Simulation summary

compound & space group & case & method & remark & result & observed \\
\hline
MgMn3S4 & P-4m2 & - & DFT-r2SCAN & - & magnetic moment 0.0 Bohr magnetons per atom & - \\
alpha-Al2O3 & R-3c & - & GW (G0W0@PBEsol) & - & theoretical lowest direct band-gap energy E_dir 8.836 eV & band gap 8.8 eV (α, direct) \\
Sc3InAl2N6 & Cm & (001) biaxial strain, ε = -1.5% & DFT-PBEsol & - & a 15.71 Å; b lattice parameter 3.054 Å; lattice parameter c 5.411 Å; ρ 5.252 g cm⁻³; mean nearest-neighbour distance 2.120 Å; shortest In nearest-neighbour distance 2.194 Å & - \\
Ag2CdSiSe4 & Aem2 & - & DFT-PBE & doubtful & mh* (harmonic average over directions) 0.270 mₑ & - \\
Nb2Si3C3Sn2 & P3m1 & - & rVV10 & - & ρ 5.704 g cm⁻³; mean nearest-neighbour distance 2.166 Å; a 3.173 Å; lattice parameter c 18.15 Å; mean first-shell distance at the Nb site 2.733 Å & - \\
Cs4HfGeCl12 & R-3m & - & DFT-PBE & - & average volume per atom 33 Å3/atom & - \\
Cd3Se2Te & P3m1 & sheared by +3.6% between the [1-100] and [11-20] axes & r2SCAN+D4 & - & theoretical band-gap energy 0.4 eV & - \\
delta2-molybdenum mononitride & - & (0001) biaxial strain, ε = +4.5% & DFT-PBE & - & average volume per atom 11 Å3/atom & unstrained MoN (P63mc): volume 10.01 Å³/atom (diffraction) \\
TiNb & R-3m & - & DFT-r2SCAN & - & density of states within about 0.2 eV of the Fermi energy 1.471 states/eV per atom; average vF 4.172 10⁵ m/s & - \\
ordered Sc0.5Ga0.5N & P3m1 & using the InGaN2 cell parameters & DFT (LDA) & - & mean nearest-neighbour distance 2.000 Å; average nearest-neighbor distance at the 4-coordinate Sc site 2.077 Å & - \\
ordered W0.5Mo0.5O3 & P6/mmm & - & PET-OMAD-S (machine-learned potential) & - & lowest zone-center optical phonon frequency (negative if imaginary) -279.7 cm^-1 & - \\
Be3CS & P3m1 & (0001) plane strained biaxially by -3.6%, remaining dimensions unchanged & PBE+D3(BJ) & without LO-TO splitting & highest phonon wavenumber at q = 0 (without LO–TO splitting) 782 cm^-1 & - \\